Q: What does CHGNet 0.3.0 (machine-learned potential) give for Cu₂NiSn (P4/mmm, no. 123) (uniaxial strain ε = -1.5% along [110])?
A: The V/N is 14 Å^3/atom.
Experimentally, unstrained Cu2NiSn (Fm-3m) has a volume of 13.26 Å³/atom (diffraction).

Task: estimate the PET-OMat-S+D3(BJ) (machine-learned potential) result for Cu₂SiSe₃ (Cc, no. 9).
Answer: V/N 20 Å^3/atom

Q: What does vdW-DF give for Sb₃Se₄ (R3̄m, no. 166) (uniaxial strain ε = -1.2% along [112̄0])?
A: The V/N is 31 Å^3/atom.

Task: estimate the HSE06 hybrid DFT result for Mg₂Sc₆O (Fm3̄m, no. 225) (under 1.5 GPa pressure).
Answer: V/N 21 Å^3/atom

Task: estimate the r2SCAN meta-GGA result for cesium tetrafluoroarsenite (C2, no. 5).
Answer: V/N 21 Å^3/atom
Experimentally, CsAsF4 (P21) has a volume of 21.10 Å³/atom (diffraction).

Q: What does HSE06 hybrid DFT give for CaLaAlSn (Amm2, no. 38)?
A: The V/N is 30 Å^3/atom.

Task: estimate the DFT (PBEsol) result for Pb₃STe₂ (Immm, no. 71).
Answer: V/N 31 Å^3/atom

Task: estimate the DFT (PBEsol) result for Ta₃Co₄Ge₄ (Immm, no. 71).
Answer: V/N 14 Å^3/atom

Task: estimate the r2SCAN meta-GGA result for ZrCu₂Ga (P6₃/mmc, no. 194).
Answer: V/N 15 Å^3/atom

Q: What does DFT (PBEsol) give for Pb₂NbSnO₆ (P4/mmm, no. 123)?
A: The V/N is 13 Å^3/atom.

Task: estimate the DFT (PBEsol) result for Co₄CuSe₈ (F4̄3m, no. 216) (uniaxial strain ε = +1.2% along [001]).
Answer: V/N 18 Å^3/atom

Q: What does DFT (PBEsol) give for W₃MoCu₂Co₁₀ (P4/mmm, no. 123) (under 7.5 GPa pressure)?
A: The V/N is 11 Å^3/atom.

Task: estimate the r2SCAN meta-GGA result for AsGaCl6 (R-3).
Answer: V/N 23 Å^3/atom

Task: estimate the r2SCAN meta-GGA result for TiNbBi (P4/nmm, no. 129).
Answer: V/N 20 Å^3/atom

Task: estimate the DFT (PBEsol) result for Sc₄FeSeS₂ (P2/m, no. 10).
Answer: V/N 18 Å^3/atom

Q: What does DFT (PBEsol) give for BaSrCa₂Zn₄Si₄ (C2/m, no. 12)?
A: The V/N is 22 Å^3/atom.

Q: What does PET-OMat-S (machine-learned potential) give for Pb₅MgSe₆ (C2/m, no. 12)?
A: The V/N is 29 Å^3/atom.

Q: What does DFT (PBEsol) give for WMn2AlB4 (Pmmm)?
A: The V/N is 9 Å^3/atom.

Q: What does r2SCAN meta-GGA give for MnFe₃PtNi₃ (Cm, no. 8) (remark: not the ground state; doubtful)?
A: The V/N is 12 Å^3/atom.

Q: What does r2SCAN meta-GGA give for In5N2Sb3 (Imm2)?
A: The V/N is 24 Å^3/atom.

Q: What does r2SCAN meta-GGA give for Nb3Al2Mo4 (P-3m1)?
A: The V/N is 16 Å^3/atom.

Task: estimate the DFT (PBEsol) result for YSc₄N₅ (R3̄m, no. 166).
Answer: V/N 12 Å^3/atom

Q: What does DFT (PBEsol) give for Nb₂B₃ (Cmcm, no. 63)?
A: The V/N is 10 Å^3/atom.

Q: What does SevenNet-l3i5 (machine-learned potential) give for Pb₅SnS₃Te₃ (P3m1, no. 156)?
A: The V/N is 31 Å^3/atom.